[DFT (PBEsol)] MgZnO2 (P3m1), neutral O vacancy (next to 1 Mg and 3 Zn), 36-atom cell, from the pure elements: E_form = 4.31 eV
[PBE0@PBE] ZB AsGa: calculated E_g^dir = 1.525 eV [lab value: band gap = 1.42 eV (sphalerite, 298 K)]
[MACE-MPA-0 (machine-learned potential)] ordered Hf0.5Ti0.5O2 (P2_1/m), neutral oxygen vacancy (VO) (next to 2 Hf and 1 Ti), 24-atom supercell, referenced to the pure elements: E_form = 5.25 eV
[DFT (PBEsol)] PdPtSi2(010) surface (P2_1/m), 7.2 Å thin film: workfunction = 4.78 eV
[HSE06@PBE] K2Sn2O3 (I213), neutral O vacancy, 28-atom cell: calculated largest energy gap near the Fermi level = 1.080 eV, calculated E_LUMO − E_HOMO = 1.080 eV
[DFT (PBEsol)] AlRu2Ta(110) surface (P4/mmm), 8.7 Å thin film: workfunction = 4.74 eV
[MACE-MPA-0 (machine-learned potential)] 4Hb-Se2Ta (P6_3/mmc), free-standing 2D crystal, 1 layer thick (remark: doubtful: it includes the strain energy of another functional's geometry): E_form = -0.79 eV/atom
[DFT-LDA] MnNiP (P-62m), copper-for-nickel substitution (CuNi), 11.1% Cu doping (remark: doubtful: the average over energy may be far from the value at the Fermi level itself, and can even change the other way): spin polarisation of the electronic states near the Fermi level = -42.85 %
[DFT-LDA] HgZnSeTe (P3m1), Sb substituting for Te, 1 in 9: calculated E_LUMO − E_HOMO = 0.000 eV
[r2SCAN+rVV10+SOC] PtS2Se2Sn (C2/m), free-standing 2D crystal, 1 layer thick: hole conductivity effective mass (directional harmonic mean) = 0.397 m_e
[SevenNet-l3i5 (machine-learned potential)] defect chalcopyrite CdIn2Se4 (I-4): cell volume per atom = 30.5 Å³/atom
[DFT (PBEsol)] CoGeNiSi (P2_1/m): lowest Γ-point phonon frequency excluding acoustic modes (imaginary reported as negative) = 122.3 1/cm
[DFT (PBEsol)] Ca6As3Br2Cl (P31m): ε_∞ (isotropic average) = 5.270, zero-frequency electronic refractive index (directional average) = 2.296
[r2SCAN+SOC] P2Ru2Y(100) surface (I4/mmm), 10.0 Å thin film: workfunction = 4.18 eV
[PBE+D3(BJ)] β-GaSe (P6_3/mmc), free-standing 2D crystal, 1 layer thick: calculated band-gap energy = 2.06 eV [lab value: GaSe (P63/mmc): band gap = 2.3 eV (film, 3 layers, 77 K, scanning tunnelling spectroscopy)]
[DFT (PBEsol)] Y3In2AlGa2N8 (Cm): highest Γ-point phonon frequency of the simulation cell = 620.7 1/cm, hole conductivity effective mass (directional harmonic mean) = 1.123 m_e